First-principles data

Compound; Space group; experiment; Theory; Volume [Å^3/atom]
sodium cuprate(III) (NaCuO2); No. 63; NaCuO2 (C2/m): volume = 11.44 Å³/atom (diffraction); r²SCAN+U+rVV10; 12.5
Zn2SnSiAs4; I-4; -; r²SCANh; 23.2
CrCoB; No. 62; -; r2SCAN; 9.2
GeSi7; I-42m; -; r²SCAN+rVV10; 20.3
Sb3SeBr7; No. 156; -; optB86b-vdW; 32.4
Zn8P12ON24; No. 215; -; r2SCAN; 11.5
Li5MgNbN4; Pmmn; -; r2SCAN; 10.4
Ga9Sb2IO20F4; No. 12; -; optB86b-vdW; 10.8